Relaxed structures from a DFT study of Re on Pb's site in PbTiO3 (P4mm)

They can include metastable forms and reference structures, such as a clean host or a free molecule. Learned potentials proposed many of the starting structures, and made any amorphous part.

A periodic cell (O36Pb11ReTi12, charge +2, atomic moments summing to 1 μB), relaxed in r2SCAN with forces of up to 0.15 eV/Å left:
60
Lattice="7.6846 -3.8423 4.4826 3.8423 7.6846 -4.4826 -3.8423 7.6846 4.4826" pbc="T T T"
Re 3.702 7.509 -3.755
O 3.834 5.768 -2.828
Ti 5.858 5.668 -2.385
O 5.814 5.783 -0.627
O 1.981 9.628 -0.621
O 1.993 1.928 -0.55
O 1.891 5.679 -0.537
Pb 3.868 3.824 0.059
Pb 7.652 3.845 0.077
Pb 0.007 7.669 0.118
Pb 7.651 7.707 0.06
Pb 0.046 11.425 0.088
Pb 3.895 11.462 0.07
Pb 3.933 7.738 0.189
O 1.706 -0.097 1.441
O -0.047 1.664 1.469
O 5.818 -0.047 1.67
O 3.823 1.784 1.673
O 7.709 1.907 1.69
O 1.855 3.773 1.686
O 5.745 3.806 1.666
O 9.65 3.789 1.659
O 0.006 5.744 1.686
O 3.853 5.712 1.687
O 7.692 5.681 1.704
O 1.945 7.669 1.711
O 0.033 9.573 1.693
O 1.9 11.498 1.713
O 5.806 7.704 1.824
O 3.917 9.62 1.84
Ti 1.959 1.908 1.992
Ti 5.767 1.891 2.097
Ti 1.93 5.738 2.097
Ti 9.548 5.805 2.105
Ti 9.534 1.795 2.192
Ti 5.751 5.763 2.161
Ti 1.978 9.555 2.189
Ti 5.929 9.726 2.257
O 1.864 1.782 3.743
O 5.767 -2 3.904
O 5.783 1.877 3.854
O -1.913 5.673 3.906
O 5.757 5.696 3.915
O 1.959 5.762 3.861
O 1.9 9.552 3.947
O 6.323 10.12 3.995
Pb 7.65 -0.005 4.49
Pb 3.924 3.848 4.538
Pb 0.054 7.626 4.466
Pb 3.813 7.572 4.574
O 3.868 1.888 6.089
O 1.953 3.821 6.085
O 5.82 -0.041 6.155
O 5.784 3.81 6.183
O 3.88 5.748 6.153
O 0.018 5.779 6.169
O 5.801 7.656 6.194
Ti 5.792 1.91 6.643
Ti 1.977 5.731 6.64
Ti 5.793 5.703 6.668

A periodic cell (O36Pb11ReTi12, charge +5), relaxed in r2SCAN with forces of up to 0.26 eV/Å left:
60
Lattice="7.6846 -3.8423 4.4826 3.8423 7.6846 -4.4826 -3.8423 7.6846 4.4826" pbc="T T T"
Re 3.711 7.476 -3.741
O 3.908 5.802 -2.901
Ti 5.899 5.638 -2.238
O 2.013 9.608 -0.691
O 2.099 2.029 -0.647
O 1.951 5.599 -0.641
O 5.812 5.747 -0.482
Pb 0.174 3.687 -0.136
Pb 3.855 3.831 0.046
Pb 0.19 7.779 -0.029
Pb 0.024 11.341 0.003
Pb 7.623 3.817 0.071
Pb 7.55 7.632 0.072
Pb 3.931 11.383 0.115
Pb 3.914 7.736 0.239
O -0.012 1.589 1.404
O 1.661 -0.137 1.512
O 9.718 3.792 1.624
O 0.021 5.738 1.622
O 0.076 9.579 1.588
O 5.786 -0.025 1.675
O 7.675 1.877 1.73
O 1.843 3.756 1.677
O 7.695 5.678 1.711
O 1.947 7.666 1.706
O 3.825 1.754 1.756
O 5.749 3.751 1.758
O 3.844 5.698 1.755
O 3.907 9.63 1.829
O 1.904 11.525 1.769
O 5.804 7.715 1.855
Ti 1.984 1.929 2.048
Ti 9.543 5.872 2.033
Ti 9.5 1.734 2.093
Ti 5.75 1.888 2.148
Ti 1.913 5.746 2.11
Ti 5.737 5.743 2.178
Ti 1.972 9.566 2.199
Ti 5.947 9.697 2.296
O 1.795 1.862 3.791
O 5.824 5.745 3.933
O 1.908 5.772 3.876
O 5.723 -1.953 3.959
O 5.794 1.847 3.999
O 1.848 9.517 3.965
O 6.174 9.986 4.125
Pb 3.764 3.96 4.524
Pb 3.781 7.573 4.526
Pb 0.116 7.669 4.487
Ti 5.855 1.94 5.882
O 5.851 3.809 6.04
O 3.869 1.918 6.127
O 3.876 5.79 6.148
O 5.855 7.641 6.081
O 5.826 0.004 6.195
O 1.927 3.835 6.155
O -0.009 5.816 6.245
Ti 5.821 5.682 6.568
Ti 1.955 5.75 6.694
O 4.249 3.868 8.123

A periodic cell (O36Pb11ReTi12, charge +2, atomic moments summing to 0.9 μB), relaxed in r2SCAN with forces of up to 0.12 eV/Å left:
60
Lattice="7.6846 -3.8423 4.4826 3.8423 7.6846 -4.4826 -3.8423 7.6846 4.4826" pbc="T T T"
Re 4.103 7.951 -3.688
O 3.927 6.065 -2.952
Ti 5.836 5.668 -2.368
O 1.963 5.895 -0.688
O 5.742 5.718 -0.61
O 1.823 9.611 -0.599
O 1.353 1.337 -0.471
Pb 7.714 3.831 -0.004
Pb 7.644 7.733 0.049
Pb 3.888 3.914 0.064
Pb -0.013 7.692 0.077
Pb 3.811 7.696 0.13
Pb -0.073 11.443 0.097
Pb 3.876 11.468 0.104
O 9.901 3.949 1.5
O 5.806 -0.007 1.642
O 3.843 1.925 1.62
O 1.923 3.858 1.616
O 5.74 3.851 1.61
O 7.695 5.693 1.636
O 1.989 -0.028 1.725
O -0.032 2.001 1.714
O 7.748 2.033 1.661
O -0.028 5.776 1.658
O 3.831 5.77 1.653
O 1.912 7.687 1.695
O 5.785 7.682 1.665
O 3.825 9.626 1.716
O 1.82 11.511 1.712
O -0.087 9.546 1.865
Ti 5.759 1.933 2.04
Ti 9.611 1.898 2.042
Ti 1.966 1.978 2.102
Ti 1.893 5.751 2.111
Ti 5.751 5.761 2.092
Ti 9.51 5.846 2.122
Ti 1.885 9.574 2.177
Ti 5.782 9.606 2.185
O 5.77 1.901 3.803
O 5.869 -1.878 3.895
O 1.945 1.956 3.861
O 1.885 5.739 3.87
O -1.903 5.811 3.937
O 5.806 5.791 3.852
O 5.75 9.523 3.935
O 1.968 9.588 3.935
Pb 7.584 0.116 4.506
Pb 3.809 3.79 4.536
Pb 0.113 7.596 4.537
Pb 3.878 7.672 4.522
O 5.726 3.835 6.112
O 3.886 5.787 6.092
O 5.754 0.028 6.174
O 3.839 1.908 6.156
O 1.947 3.837 6.172
O 0.032 5.743 6.203
O 5.823 7.691 6.31
Ti 1.974 5.745 6.635
Ti 5.729 1.932 6.675
Ti 5.654 5.601 6.712

A periodic cell (O69Pb22ReTi23, charge +3, atomic moments summing to 1.9 μB), relaxed in r2SCAN with forces of up to 0.11 eV/Å left:
115
Lattice="-11.5269 3.8423 0 0 -11.5269 4.4826 -3.8423 7.6846 8.9651" pbc="T T T"
Re -11.522 3.499 0.6
O -1.736 -0.116 1.608
O -9.788 3.725 1.611
O -3.843 -1.877 1.733
O -9.645 0.014 1.71
O -5.799 0.004 1.685
O -3.793 1.819 1.709
O -11.526 1.934 1.713
O -7.689 1.957 1.726
Ti -1.921 1.918 2.028
Ti -9.613 -1.95 2.14
Ti -2.038 -2.019 2.228
Ti -5.792 -1.928 2.156
Ti -9.49 1.832 2.244
Ti -5.748 1.92 2.165
O -1.79 1.893 3.776
O -9.728 5.723 3.775
O -9.536 -5.838 3.881
O -5.803 -5.838 3.895
O -1.918 -5.808 3.883
O -9.619 -1.964 3.896
O -5.808 -1.952 3.913
O -5.763 1.951 3.917
O -1.977 -1.963 3.975
O -9.538 1.901 3.989
Pb -11.517 -3.815 4.438
Pb -7.644 -7.674 4.516
Pb -3.843 -7.687 4.529
Pb -3.854 -3.867 4.629
Pb -7.665 -3.844 4.555
Pb -11.521 -0.003 4.622
Pb -7.666 0.003 4.643
Pb -3.851 0.013 4.642
Pb -11.52 3.901 4.627
Pb -3.828 3.853 4.606
Pb -7.627 3.903 4.702
O -11.524 -6.162 5.756
O -1.787 -7.76 6.121
O -5.723 -7.733 6.134
O -9.721 -3.922 6.126
O -11.519 -1.923 6.109
O -7.719 -5.895 6.172
O -3.816 -5.839 6.181
O -5.781 -3.904 6.181
O -1.925 -3.866 6.189
O -7.717 -2 6.176
O -3.865 -1.948 6.185
O -9.582 -0.012 6.223
O -5.785 -0.002 6.209
O -11.514 1.912 6.204
O -3.841 1.917 6.193
O -7.657 1.962 6.216
O -13.461 3.86 6.193
O -9.599 3.88 6.226
O -11.545 5.774 6.219
O -5.706 3.92 6.313
O -7.639 5.816 6.349
O -13.51 7.746 6.318
Ti -9.591 -5.776 6.512
Ti -5.746 -5.812 6.623
Ti -1.893 -5.782 6.605
Ti -9.632 -1.943 6.619
Ti -5.785 -1.936 6.616
Ti -1.917 -1.91 6.603
Ti -9.597 1.929 6.626
Ti -5.754 1.956 6.666
Ti -13.454 5.799 6.683
Ti -9.595 5.78 6.691
Ti -5.642 5.906 6.652
O -5.768 -5.823 8.372
O -13.4 -1.961 8.359
O -9.657 -1.971 8.377
O -5.788 -1.937 8.372
O -13.453 1.933 8.365
O -5.74 1.939 8.429
O -9.566 1.966 8.396
O -13.48 5.772 8.446
O -5.181 6.308 8.387
O -14.02 10.144 8.389
O -9.668 5.824 8.452
Pb -3.84 -3.776 8.939
Pb -11.527 -0.011 9.049
Pb -3.848 3.709 9.042
Pb -7.716 7.715 9.01
Pb -11.576 -3.833 9.129
Pb -7.716 -3.841 9.066
Pb -7.697 -0.051 9.06
Pb -3.852 -0.048 9.057
Pb -11.558 3.799 9.061
Pb -7.776 3.752 9.065
Pb -11.465 7.613 9.079
O -3.839 -5.715 10.487
O -5.758 -3.834 10.523
O -13.461 0.009 10.524
O -7.705 -1.963 10.615
O -3.854 -1.924 10.649
O -11.526 1.9 10.63
O -7.694 1.944 10.636
O -3.851 1.904 10.645
O -9.642 -3.848 10.671
O -9.589 -0.019 10.657
O -5.79 -0.017 10.664
O -13.447 3.827 10.68
O -9.604 3.844 10.656
O -5.738 3.852 10.654
O -11.544 5.779 10.655
O -11.595 -1.876 10.842
Ti -9.627 -1.937 11.121
Ti -5.773 -1.937 11.094
Ti -13.546 -1.788 11.139
Ti -13.464 1.904 11.102
Ti -9.63 1.893 11.095
Ti -5.779 1.888 11.092
O -5.85 -1.982 12.84
O -9.53 -1.962 12.883

A periodic cell (O69Pb22ReTi23, charge +1), relaxed in r2SCAN:
115
Lattice="-11.5269 3.8423 0 0 -11.5269 4.4826 -3.8423 7.6846 8.9651" pbc="T T T"
Re -11.223 4.137 1.002
O -1.612 0.125 1.577
O -11.398 2.222 1.576
O -1.785 -3.78 1.701
O -7.701 -1.916 1.75
O -3.78 -1.829 1.708
O -9.672 -0.024 1.711
O -5.751 -0.013 1.672
O -3.831 1.832 1.702
O -7.638 1.855 1.714
O -9.405 3.747 1.675
Ti -1.899 -1.904 2.04
Ti -9.617 -1.976 2.207
Ti -5.76 -1.892 2.157
Ti -9.502 1.806 2.157
Ti -5.744 1.9 2.173
Ti -2.01 2.036 2.166
O -1.836 -1.839 3.79
O -5.679 -5.769 3.947
O -1.916 -5.771 3.881
O -5.748 -1.885 3.912
O -9.6 1.88 3.912
O -5.741 1.905 3.928
O -1.945 1.937 3.92
O -9.643 5.708 3.881
O -9.634 -1.875 3.96
O -10.05 -6.22 4.154
Pb -7.571 -7.736 4.553
Pb -3.833 -7.621 4.555
Pb -3.83 -3.806 4.6
Pb -11.566 -3.715 4.564
Pb -11.509 0.039 4.623
Pb -3.833 0.012 4.628
Pb -11.504 3.854 4.596
Pb -7.681 3.866 4.641
Pb -7.636 -3.775 4.65
Pb -7.676 0.018 4.663
Pb -3.858 3.86 4.658
O -7.653 -5.754 6.117
O -5.728 -7.714 6.179
O -1.985 -7.628 6.208
O -3.84 -5.713 6.167
O -11.609 -5.572 6.159
O -9.579 -3.816 6.154
O -5.753 -3.814 6.164
O -1.916 -3.81 6.184
O -11.546 -1.919 6.204
O -7.668 -1.901 6.205
O -3.825 -1.908 6.192
O -9.613 0.007 6.23
O -5.743 0.016 6.232
O -11.519 1.934 6.21
O -3.836 1.941 6.227
O -13.446 3.849 6.2
O -9.59 3.838 6.219
O -5.765 3.852 6.223
O -11.523 5.767 6.219
O -7.685 5.763 6.213
O -13.438 7.68 6.228
O -7.681 1.923 6.25
Ti -9.604 -5.772 6.585
Ti -5.764 -5.757 6.605
Ti -1.936 -5.704 6.67
Ti -9.612 -1.928 6.658
Ti -5.74 -1.901 6.666
Ti -1.906 -1.899 6.67
Ti -9.611 1.924 6.691
Ti -5.756 1.934 6.682
Ti -13.439 5.746 6.669
Ti -9.608 5.744 6.666
Ti -5.751 5.78 6.726
O -5.768 -5.748 8.364
O -13.463 -1.867 8.425
O -9.619 -1.935 8.418
O -5.737 -1.933 8.422
O -13.434 1.931 8.424
O -5.734 1.96 8.446
O -13.447 5.732 8.434
O -9.59 5.771 8.431
O -13.358 9.553 8.43
O -9.634 1.951 8.457
O -5.809 5.726 8.471
Pb -3.807 3.804 9.006
Pb -7.68 7.704 8.996
Pb -11.515 -3.854 9.105
Pb -7.686 -3.878 9.094
Pb -3.878 -3.883 9.116
Pb -11.544 0.009 9.144
Pb -7.683 -0.007 9.108
Pb -3.829 -0.048 9.131
Pb -7.709 3.839 9.068
Pb -11.496 7.62 9.051
Pb -11.596 3.76 9.228
O -3.845 -5.775 10.722
O -9.609 -3.853 10.677
O -5.786 -3.851 10.703
O -11.523 -1.9 10.672
O -7.688 -1.928 10.663
O -3.842 -1.942 10.699
O -13.457 -0.003 10.702
O -9.575 0.017 10.7
O -5.761 0.002 10.665
O -3.827 1.893 10.659
O -7.659 1.97 10.671
O -9.585 3.86 10.705
O -11.575 1.897 10.889
O -13.479 3.764 10.885
Ti -9.602 -1.929 11.102
Ti -5.746 1.932 11.083
Ti -13.444 -1.946 11.174
Ti -5.78 -1.93 11.152
Ti -9.609 1.935 11.156
Ti -13.574 1.777 11.327
O -9.596 -1.957 12.865
O -5.817 -1.846 12.89

A periodic cell (O69Pb22ReTi23, charge -1, atomic moments summing to 1.9 μB), relaxed in r2SCAN with forces of up to 0.13 eV/Å left:
115
Lattice="-11.5269 3.8423 0 0 -11.5269 4.4826 -3.8423 7.6846 8.9651" pbc="T T T"
Re -11.533 3.855 1.556
O -3.867 -1.959 1.655
O -9.575 -0.026 1.671
O -5.741 0.004 1.688
O -2.041 0.012 1.66
O -11.515 1.821 1.653
O -7.652 1.904 1.666
O -3.865 1.964 1.663
O -9.498 3.852 1.656
Ti -9.6 -1.921 2.135
Ti -5.757 -1.915 2.131
Ti -1.944 -1.944 2.079
Ti -9.568 1.898 2.099
Ti -5.755 1.936 2.145
Ti -1.939 1.96 2.096
O -1.923 -1.924 3.844
O -5.771 -5.758 3.895
O -1.911 -5.75 3.893
O -9.607 -1.91 3.896
O -5.741 -1.906 3.892
O -9.592 1.923 3.862
O -5.756 1.936 3.907
O -1.921 1.942 3.863
O -9.591 5.777 3.866
O -9.537 -5.695 3.956
Pb -7.651 -7.671 4.54
Pb -11.521 -3.792 4.537
Pb -3.842 -7.662 4.578
Pb -7.668 -3.818 4.574
Pb -3.835 -3.82 4.574
Pb -11.524 0.024 4.593
Pb -7.675 0.014 4.592
Pb -3.829 0.009 4.588
Pb -11.518 3.853 4.579
Pb -7.665 3.86 4.618
Pb -3.836 3.866 4.613
O -1.939 -7.639 6.145
O -11.518 -5.638 6.136
O -1.927 -3.827 6.149
O -5.778 -7.666 6.168
O -7.654 -5.716 6.151
O -3.842 -5.734 6.158
O -9.575 -3.795 6.155
O -5.748 -3.821 6.161
O -11.521 -1.896 6.163
O -7.668 -1.888 6.176
O -3.833 -1.917 6.153
O -9.589 0.013 6.157
O -5.737 0.008 6.159
O -11.523 1.895 6.207
O -7.674 1.915 6.176
O -3.837 1.942 6.17
O -9.564 3.845 6.211
O -13.475 3.85 6.204
O -5.764 3.853 6.196
O -11.524 5.804 6.209
O -7.673 5.777 6.192
O -13.458 7.694 6.188
Ti -9.568 -5.719 6.583
Ti -5.752 -5.745 6.621
Ti -1.921 -5.744 6.614
Ti -9.597 -1.903 6.626
Ti -5.751 -1.916 6.621
Ti -1.919 -1.913 6.63
Ti -9.605 1.923 6.641
Ti -5.755 1.92 6.625
Ti -13.443 5.765 6.641
Ti -9.603 5.761 6.638
Ti -5.753 5.774 6.709
O -5.752 -5.744 8.381
O -13.456 -1.903 8.374
O -9.603 -1.914 8.388
O -5.741 -1.924 8.38
O -13.464 1.904 8.389
O -9.611 1.902 8.398
O -5.749 1.905 8.384
O -13.456 5.762 8.399
O -9.598 5.765 8.396
O -13.377 9.537 8.439
O -5.82 5.706 8.451
Pb -3.837 3.809 9.023
Pb -7.714 7.699 9.021
Pb -11.54 -3.831 9.095
Pb -7.66 -3.846 9.096
Pb -3.845 -3.848 9.138
Pb -11.548 -0.003 9.095
Pb -7.669 -0.02 9.09
Pb -3.841 -0.029 9.1
Pb -11.541 3.824 9.099
Pb -7.697 3.828 9.059
Pb -11.516 7.68 9.063
O -5.781 3.809 10.621
O -3.844 -5.767 10.708
O -9.59 -3.84 10.653
O -5.769 -3.841 10.707
O -11.533 -1.93 10.664
O -7.675 -1.918 10.665
O -3.84 -1.917 10.705
O -13.437 -0.005 10.704
O -9.614 -0.007 10.655
O -5.756 -0.012 10.666
O -11.537 1.91 10.666
O -7.689 1.896 10.655
O -3.838 1.915 10.65
O -13.447 3.83 10.672
O -9.619 3.829 10.651
O -11.521 5.746 10.653
Ti -9.604 -1.921 11.098
Ti -9.609 1.922 11.1
Ti -5.763 1.919 11.098
Ti -13.456 -1.916 11.182
Ti -5.75 -1.929 11.177
Ti -13.455 1.909 11.179
O -9.604 -1.922 12.856
O -5.825 -1.853 12.919

A periodic cell (O69Pb22ReTi23, charge -3), relaxed in r2SCAN:
115
Lattice="-11.5269 3.8423 0 0 -11.5269 4.4826 -3.8423 7.6846 8.9651" pbc="T T T"
O -2.055 0.006 1.563
O -11.522 1.793 1.56
Re -11.526 3.848 1.642
O -9.47 3.85 1.553
O -3.853 -1.937 1.679
O -9.594 -0.011 1.68
O -5.753 0.004 1.683
O -7.661 1.92 1.675
O -3.858 1.942 1.675
Ti -9.597 -1.89 2.112
Ti -5.734 -1.902 2.13
Ti -5.762 1.93 2.138
Ti -1.878 -1.876 2.172
Ti -1.881 1.887 2.175
Ti -9.638 1.971 2.174
O -5.783 -5.752 3.867
O -1.908 -5.75 3.875
O -9.534 -5.68 3.873
O -9.602 -1.905 3.875
O -5.731 -1.899 3.889
O -5.76 1.928 3.904
O -9.581 5.783 3.949
O -1.937 -1.932 3.951
O -9.58 1.907 3.953
O -1.937 1.946 3.955
Pb -11.522 3.841 4.4
Pb -7.673 -7.687 4.519
Pb -11.526 -3.837 4.508
Pb -3.813 -7.709 4.606
Pb -7.71 -3.871 4.592
Pb -3.829 -3.838 4.582
Pb -11.528 -0.005 4.621
Pb -7.703 0.009 4.583
Pb -3.844 -0.003 4.614
Pb -7.673 3.848 4.622
Pb -3.827 3.832 4.589
O -11.526 -5.626 6.034
O -1.942 -3.851 6.149
O -5.771 -7.676 6.156
O -1.919 -7.661 6.158
O -3.847 -5.755 6.157
O -7.671 -5.74 6.152
O -9.6 -3.816 6.155
O -5.754 -3.839 6.154
O -11.523 -1.893 6.155
O -7.672 -1.905 6.167
O -3.844 -1.941 6.15
O -9.578 -0.009 6.151
O -5.731 0.001 6.162
O -7.668 1.89 6.162
O -3.849 1.956 6.168
O -5.783 3.847 6.163
O -7.674 5.794 6.154
O -13.468 7.694 6.153
O -11.524 1.844 6.274
O -13.523 3.843 6.274
O -9.522 3.838 6.268
O -11.522 5.839 6.264
Ti -5.782 -5.769 6.603
Ti -1.927 -5.781 6.609
Ti -9.602 -1.938 6.613
Ti -5.759 -1.932 6.602
Ti -1.911 -1.917 6.63
Ti -9.615 1.923 6.636
Ti -5.763 1.92 6.613
Ti -13.428 5.749 6.631
Ti -9.614 5.744 6.632
Ti -5.759 5.782 6.638
Ti -9.645 -5.798 6.652
O -5.777 -5.758 8.365
O -13.454 -1.928 8.372
O -9.613 -1.934 8.375
O -5.746 -1.932 8.36
O -13.474 1.882 8.39
O -9.595 1.882 8.395
O -5.766 1.914 8.372
O -5.829 5.703 8.376
O -13.455 5.78 8.393
O -9.574 5.764 8.391
O -13.383 9.543 8.367
Pb -3.834 3.854 8.993
Pb -7.692 7.704 9.004
Pb -7.693 -3.863 9.057
Pb -11.533 -3.837 9.101
Pb -3.847 -3.843 9.084
Pb -11.533 0.011 9.052
Pb -7.673 0.006 9.063
Pb -3.831 0 9.061
Pb -11.52 3.859 9.08
Pb -7.658 3.888 9.076
Pb -11.544 7.724 9.088
O -9.578 -3.833 10.639
O -11.525 -1.931 10.628
O -7.682 -1.906 10.623
O -3.838 -1.908 10.647
O -13.436 -0.001 10.647
O -9.616 -0.004 10.623
O -5.756 0.003 10.611
O -11.524 1.913 10.613
O -7.685 1.899 10.642
O -3.836 1.906 10.626
O -13.44 3.843 10.611
O -9.614 3.837 10.639
O -5.765 3.825 10.641
O -11.515 5.751 10.635
O -3.847 -5.766 10.654
O -5.767 -3.832 10.65
Ti -13.457 -1.914 11.112
Ti -9.598 -1.922 11.073
Ti -5.757 -1.915 11.105
Ti -13.45 1.924 11.101
Ti -9.6 1.929 11.077
Ti -5.754 1.949 11.079
O -9.601 -1.917 12.832
O -5.827 -1.842 12.844

A periodic cell (O69Pb22ReTi23, charge +5), relaxed in r2SCAN:
115
Lattice="-11.5269 3.8423 0 0 -11.5269 4.4826 -3.8423 7.6846 8.9651" pbc="T T T"
Re -0.589 -0.103 0.277
O -2.088 -0.054 1.631
O -11.63 2.322 1.56
O -1.818 -3.787 1.735
O -5.753 -0.012 1.685
O -9.787 0.09 1.658
O -7.723 1.814 1.719
O -3.863 1.957 1.722
O -3.873 -1.968 1.753
O -9.396 3.803 1.886
Ti -9.644 -1.902 2.118
Ti -5.8 -1.941 2.195
Ti -9.569 1.947 2.236
Ti -5.82 1.9 2.168
Ti -2.023 1.935 2.16
Ti -2.058 -1.996 2.261
O -9.462 -5.669 3.836
O -5.794 -5.835 3.929
O -9.698 -1.967 3.88
O -5.796 -1.951 3.949
O -5.807 1.913 3.926
O -1.917 1.889 3.903
O -9.688 5.765 3.869
O -1.904 -5.781 3.951
O -1.983 -1.966 4.012
O -9.619 1.871 3.989
Pb -11.447 -3.842 4.505
Pb -3.91 3.682 4.54
Pb -7.683 -7.642 4.587
Pb -3.942 -7.642 4.611
Pb -7.692 -3.876 4.59
Pb -11.516 -0.034 4.616
Pb -7.69 -0.04 4.638
Pb -11.546 3.836 4.633
Pb -7.748 3.812 4.598
Pb -3.876 -3.865 4.683
Pb -3.888 -0.045 4.655
O -11.581 -6.279 5.892
O -1.784 -7.775 6.187
O -5.841 -7.699 6.183
O -7.671 -5.719 6.227
O -9.761 -3.927 6.163
O -7.711 -2.03 6.242
O -11.55 -1.935 6.167
O -3.871 -1.935 6.239
O -9.596 -0.041 6.239
O -5.816 -0.025 6.24
O -11.525 1.887 6.212
O -7.683 1.934 6.186
O -3.871 1.904 6.178
O -13.453 3.848 6.2
O -9.614 3.846 6.197
O -11.529 5.761 6.19
O -7.655 5.789 6.226
O -13.479 7.707 6.16
O -3.826 -5.911 6.267
O -5.702 -3.902 6.331
O -1.968 -3.915 6.261
O -5.734 3.881 6.261
Ti -5.702 5.804 6.326
Ti -9.556 -5.848 6.596
Ti -1.882 -5.79 6.622
Ti -1.911 -1.894 6.616
Ti -9.592 1.913 6.625
Ti -13.456 5.806 6.619
Ti -9.6 5.756 6.641
Ti -9.613 -1.96 6.656
Ti -5.793 -1.929 6.697
Ti -5.789 1.92 6.657
Ti -5.76 -5.786 6.757
O -5.443 6.346 8.252
O -9.61 -1.971 8.417
O -13.421 1.962 8.377
O -9.555 1.96 8.398
O -5.763 1.95 8.419
O -13.509 5.836 8.387
O -9.625 5.813 8.409
O -5.784 -5.846 8.543
O -13.383 -1.97 8.473
O -5.781 -1.879 8.471
Pb -3.813 -3.669 8.866
Pb -11.408 -3.96 9.025
Pb -7.76 -3.813 9.026
Pb -3.802 0.03 9.024
Pb -11.375 0.139 8.969
Pb -3.893 3.74 9.033
Pb -11.541 3.864 9.05
Pb -7.919 7.671 8.985
Pb -7.646 -0.004 9.121
Pb -7.758 3.776 9.091
Pb -11.546 7.638 9.075
O -5.741 -3.826 10.405
Ti -13.419 -1.882 10.373
O -3.812 -5.732 10.516
O -13.395 0.016 10.478
O -3.818 -1.916 10.554
O -11.492 1.927 10.606
O -3.876 1.92 10.591
O -13.446 3.871 10.621
O -9.607 -3.853 10.655
O -7.643 -1.965 10.721
O -11.538 -1.921 10.688
O -9.569 0.008 10.66
O -7.664 1.989 10.69
O -9.646 3.853 10.674
O -11.574 5.863 10.671
O -5.766 -0.04 10.796
Ti -5.698 -2.009 10.97
Ti -9.62 -1.919 11.1
Ti -13.405 1.931 11.055
Ti -9.606 1.921 11.13
Ti -5.763 1.882 11.159
O -5.377 -2.549 12.771
O -9.611 -1.937 12.867
O -14.478 -0.378 12.915

A periodic cell (O69Pb22ReTi23, charge -2, atomic moments summing to 0.9 μB), relaxed in r2SCAN with forces of up to 0.13 eV/Å left:
115
Lattice="-11.5269 3.8423 0 0 -11.5269 4.4826 -3.8423 7.6846 8.9651" pbc="T T T"
O -2.048 -0.039 1.61
O -11.57 1.8 1.598
Re -11.527 3.848 1.614
O -9.48 3.9 1.605
O -3.88 -1.97 1.653
O -9.615 -0.004 1.682
O -5.758 0.003 1.689
O -7.671 1.931 1.684
O -3.853 1.93 1.684
Ti -1.96 -1.959 2.089
Ti -9.613 -1.889 2.117
Ti -5.764 -1.908 2.114
Ti -5.763 1.935 2.141
Ti -1.864 1.876 2.163
Ti -9.657 1.987 2.164
O -5.778 -5.755 3.88
O -1.909 -5.768 3.882
O -9.523 -5.674 3.91
O -9.613 -1.9 3.877
O -5.745 -1.909 3.874
O -1.928 -1.927 3.859
O -9.605 1.93 3.939
O -5.762 1.933 3.906
O -1.915 1.936 3.94
O -9.589 5.778 3.872
Pb -7.659 -7.693 4.534
Pb -11.525 -3.827 4.517
Pb -7.669 -3.826 4.55
Pb -11.525 3.849 4.509
Pb -3.804 -7.721 4.615
Pb -3.827 -3.842 4.582
Pb -11.534 0.005 4.6
Pb -7.697 0.022 4.57
Pb -3.836 0.003 4.595
Pb -3.826 3.843 4.596
Pb -7.672 3.859 4.615
O -7.644 -5.704 6.136
O -11.474 -5.633 6.082
O -9.564 -3.793 6.137
O -5.739 -3.825 6.143
O -1.933 -3.844 6.143
O -3.835 -1.928 6.138
O -9.585 0.002 6.144
O -5.729 0.006 6.147
O -5.77 -7.669 6.165
O -1.904 -7.666 6.162
O -3.834 -5.754 6.155
O -11.513 -1.896 6.153
O -7.664 -1.889 6.16
O -11.531 1.867 6.236
O -7.674 1.901 6.158
O -3.845 1.952 6.162
O -13.502 3.841 6.243
O -9.545 3.847 6.244
O -5.78 3.847 6.167
O -11.521 5.822 6.242
O -7.681 5.787 6.167
O -13.463 7.695 6.171
Ti -5.752 -5.756 6.599
Ti -1.913 -5.78 6.609
Ti -9.557 -5.712 6.586
Ti -9.594 -1.912 6.61
Ti -5.755 -1.923 6.601
Ti -1.92 -1.921 6.639
Ti -9.618 1.924 6.625
Ti -5.762 1.916 6.609
Ti -13.438 5.755 6.631
Ti -9.616 5.755 6.652
Ti -5.764 5.767 6.668
O -5.76 -5.745 8.36
O -13.449 -1.926 8.37
O -9.603 -1.92 8.372
O -5.745 -1.933 8.361
O -13.477 1.885 8.397
O -9.606 1.882 8.384
O -5.765 1.901 8.368
O -5.843 5.687 8.409
O -13.471 5.778 8.393
O -9.59 5.764 8.406
O -13.394 9.554 8.404
Pb -7.703 3.834 9.04
Pb -3.838 3.834 8.998
Pb -7.709 7.715 9.018
Pb -7.677 -3.856 9.083
Pb -3.847 -3.856 9.112
Pb -11.537 -3.833 9.103
Pb -11.547 -0.003 9.07
Pb -7.678 -0.017 9.073
Pb -3.838 -0.017 9.071
Pb -11.545 3.845 9.083
Pb -11.561 7.739 9.096
O -9.582 -3.838 10.647
O -7.68 -1.915 10.648
O -9.625 -0.013 10.636
O -5.759 -0.013 10.637
O -11.535 1.906 10.628
O -7.699 1.886 10.642
O -3.852 1.909 10.631
O -13.45 3.84 10.629
O -9.632 3.822 10.637
O -5.803 3.797 10.622
O -11.533 5.752 10.641
O -3.85 -5.774 10.679
O -5.773 -3.841 10.674
O -11.531 -1.934 10.65
O -3.841 -1.912 10.672
O -13.44 -0.003 10.673
Ti -13.463 -1.909 11.146
Ti -9.604 -1.924 11.09
Ti -5.75 -1.932 11.142
Ti -13.452 1.923 11.138
Ti -9.61 1.917 11.091
Ti -5.769 1.915 11.086
O -9.605 -1.921 12.85
O -5.816 -1.86 12.882
